DFT results

Calculations on AlGaN2 [P3m1, No. 156] (-2% biaxial strain parallel to (0001)) with GLLB-SC yield a directionally averaged hole effective mass (harmonic mean) of 0.735 m0. With PBE, we obtain for AlCoTaTi [Pmmm, No. 47] a density of states N(E) averaged over approximately EF ± 0.2 eV of 1.045 states/eV per atom and a mean magnitude of the group velocity on the Fermi surface of 3.395 10⁵ m/s. With r2SCAN, we obtain for Ir2MgGe [Fm-3m, No. 225] a mean atomic volume of 14 Å³/atom. With vdW-DF-cx, we obtain for Ge-IV a density of states N(E) averaged over approximately EF ± 0.2 eV of 0.174 states/eV per atom. Calculations on SnGe4S2Se3 [R3m] (+2% biaxial strain in the (10-10) plane) with LDA yield an energy difference ΔE with respect to the unstrained lattice of 4.414 meV/atom and a mean in-plane normal stress in the tension-positive convention of 1.705 GPa. Calculations on HInO2 [Pmn21, No. 31] with r2SCAN yield a mean atomic volume of 10 Å³/atom. As measured, HInO2 (Pmn21) has a volume of 9.80 Å³/atom (diffraction). With PBE, we obtain for MgHgO2 [P3m1] a mass density of 7.114 g/cm³, an avg. NN distance rNN of 2.053 Å, an a-axis lattice constant of 3.424 Å, a length of lattice vector c of 5.906 Å and an average nearest-neighbor distance at the 4-coordinate Hg site of 2.277 Å. With LDA, we obtain for TaNbLi2O6 [R3, No. 146] a mass density of 5.978 g/cm³, an avg. NN distance rNN of 1.935 Å, an a-axis lattice constant of 5.158 Å, a length of lattice vector c of 13.88 Å and an average nearest-neighbor distance at the 6-coordinate Ta site of 1.990 Å. With r2SCAN, we obtain for GaAlIn4Lu4N10 [Pm, No. 6] (constrained to the Sc4In4AlGaN10 lattice) a theoretical VBM–CBM gap of 2.2 eV. Calculations on YAgCs2Cl6 [Fm-3m, No. 225] with SevenNet-l3i5 (machine-learned potential) yield a K0 of 22 GPa. Calculations on Ge3Si5C4 [Pm, No. 6] (15 GPa) with LDA yield a density of states N(E) averaged over approximately EF ± 0.4 eV of 0.170 states/eV per atom. With PBE, we obtain for ZrPbO3 [P4mm, No. 99] a theoretical VBM–CBM gap of 2.2 eV.